CdMg2Te5Zn2(010) slab (#44), 4.4 Å film by DFT (LDA) (remark: doubtful: it includes the strain energy of another functional's geometry) => surface formation energy 0.38 J/m²
HfTiSi2 (P21/m), (010) surface, 7.4 Å film by DFT (LDA) (remark: doubtful: it includes the strain energy of another functional's geometry) => surface formation energy 2.27 J/m²
KNi2Se2 (I4/mmm), (100) surface, 5.8 Å film by DFT-PBEsol => average nearest-neighbor distance ⟨d_NN⟩ 2.469 Å, height difference between the highest and lowest nuclei in the film 4.357 Å, minimum interatomic distance 2.211 Å
GaSeTeTl (#156), atomically thin sheet, 2 layers by DFT-HSE06 (remark: doubtful) => E_vac − E_VBM 6.04 eV
simple cubic germanium, neutral O_i, 32-atom cell, from the pure elements by DFT-PBE (remark: doubtful) => E_form 0.58 eV
Mo2Ta3W (#38), neutral W_Ta (next to 4 Mo, 6 Ta and 4 W), 24-atom cell by DFT-r2SCAN (remark: doubtful: the result may have an error that comes from the set-up or the analysis) => mean radial displacement of the defect's first coordination shell (positive outward) -0.013 Å
Cd3MgS2Se2 (#8) by DFT-PBEsol => hole effective mass (harmonic mean over directions) 0.314 m_e, polycrystalline shear modulus in the Voigt-Reuss-Hill approximation 16.26 GPa, Young's modulus E in the Hill approximation 44.44 GPa
ordered AlP0.5As0.5 (#160), neutral V_Al (next to 3 As and 1 P), 28-atom cell by DFT (LDA) (remark: doubtful: the moment doesn't fit the electron count, so bands are partly filled on this k-mesh) => total spin magnetic moment of the cell 0.808 Bohr magnetons, highest spin magnetic moment among all atomic sites 0.145 Bohr magnetons
laitakarite (Bi4Se3), Sb_Bi (next to 6 Se), 1 in 16 by DFT (LDA) (remark: doubtful: it includes the strain energy of another functional's geometry) => substitution energy 0.32 eV
CdPbS2(10-10) slab (#166), 5.8 Å film by PBE0@PBE => theoretical lowest direct bandgap 2.590 eV
GeSe2 (P3121) by MACE-MPA-0 (machine-learned potential) => formation energy per atom -0.19 eV per atom [measured: GeSe2 (phase not stated): formation enthalpy -0.32198 eV/atom (298.15 K)]
AlAsIn2Sb2(010) slab (#44), 19.8 Å film by HSE06@PBE => E_vac − E_VBM 4.83 eV
tantalum pentoxide (Ta2O5) (#65), (010) surface, 13.1 Å film by DFT-PBE => theoretical energy band gap 0.96 eV [measured: bulk Ta2O5 (phase not stated): band gap 3.9 eV]
AlBP2 (#115) by MACE-MPA-0 (machine-learned potential) => volume per atom 15.8 Å3/atom
GeSiW (#65), Sb_Si, 1 in 12 by PET-OMat-S (machine-learned potential) => substitution energy 1.89 eV
CN2Zr3(010) slab (#71), 6.9 Å film by DFT-r2SCAN (remark: doubtful: it includes the strain energy of another functional's geometry) => surface formation energy 1.58 J/m²
Al2GaP3(010) slab (#44), 5.8 Å film by PBE0@PBE => theoretical lowest direct bandgap 2.104 eV
ordered Al0.5Ga0.5N, atomically thin sheet by DFT-r2SCAN => electron affinity (EA) 2.34 eV
AgNb3 (#10), neutral V_Nb (site 1 of 2), 32-atom cell by DFT-PBEsol => density of states within about 0.4 eV of the Fermi energy 0.858 states/eV per atom
TaSiC2 (R3m), (11-20) surface, 6.4 Å film by DFT-PBE => electron affinity (EA) 4.06 eV
GeSb4SnTe8 (#8), atomically thin sheet, 1 layer by PBE+D3(BJ) => energy of cleavage 0.48 J/m²
ordered Ta0.5Nb0.5C (#5) by DFT-PBE => volume per atom 12.2 Å3/atom
indium (In) (#229), (111) surface, 8.8 Å film by DFT-PBE => work function 3.84 eV [measured: In (I4/mmm): work function 4.12 eV]
ordered In0.8Al0.2Sb(100) slab (#44), 4.6 Å film by PET-MAD-S 1.6+D3(BJ) (machine-learned potential) => surface formation energy 0.52 J/m²